First-principles data

SevenNet-l3i5 (machine-learned potential) gives Ga4AlAs3Sb2 (Cm, monoclinic) (-1.6% biaxial strain in the (001) plane) a strain energy of 3.643 meV/atom and a ⟨σ∥⟩ (tension positive) of -1.424 GPa. DFT-PBE predicts that an ultrathin sheet of CoMoS2Se2 (-1.5% uniaxial strain in its plane, at right angles to a shortest lattice vector) has a cell length a of 3.167 angstrom, a b of 5.744 angstrom, a mean nearest-neighbour (NN) spacing of 2.346 angstrom, a distance between the outermost atomic planes of 3.202 angstrom, a shortest bond length from Co to its first coordination sphere of 2.258 angstrom and a longest Co bond length in the first coordination shell of 2.462 angstrom. PET-OMat-S (machine-learned potential) predicts that La2NiInSb4 (P-4m2) has a frequency of the lowest Γ-point optical mode (negative values denote imaginary frequencies) of -62.41 cm-1. DFT (LDA) gives GaAlP2 (P3m1) a frequency of the lowest Γ-point optical mode (negative values denote imaginary frequencies) of 88.52 cm-1. DFT-PBEsol predicts that Ti3C2Si MAX phase (-0.8% biaxial strain in the (0001) plane) has a density of states within about 0.4 eV of the Fermi energy of 0.305 states/eV per atom, a strain energy of 2.077 meV/atom and a ⟨σ∥⟩ (tension positive) of -3.453 GPa. SevenNet-0 (machine-learned potential) gives WTaCN (Pm, monoclinic) (+4.5% biaxial strain in the (001) plane) a V/N of 11.6 Å³/atom. DFT (LDA) predicts that Al2PSb (R-3m) has a V/N of 18.9 Å³/atom. DFT (r2SCAN) predicts that In4SbP3 (P-43m, cubic) has a Poisson's ratio from the Hill-averaged bulk and shear moduli of 0.286, a Vickers hardness (empirical model) of 4.612 GPa, a longitudinal acoustic velocity (polycrystalline average) of 4.502 km s⁻¹, a vt (polycrystal) of 2.464 km s⁻¹ and a Debye characteristic temperature from elastic data of 270.0 K. DFT-PBE gives Pb2P2S7 (C2) (+0.5% uniaxial strain along [001]) a calculated smallest valence-to-conduction band gap at the same k-point of 1.949 eV. Measurements on In0.5Ga0.5N (alloy, wurtzite, P63mc) find a band gap of 1.75 eV (film, 295 K, optical absorption). optB88-vdW predicts that InGaN2 (P3m1, trigonal) (+2% biaxial strain in the (10-10) plane) has a calculated Eg of 0.00 eV. DFT-PBEsol gives Ba2SnTiO6 (Amm2, orthorhombic) (+0.5% uniaxial strain along [001]) a strain energy of 0.196 meV/atom and a σ_uniaxial (tensile > 0) of 0.967 GPa. DFT-PBEsol gives IrCuAl4 (P4/mmm) a V/N of 16.6 Å³/atom.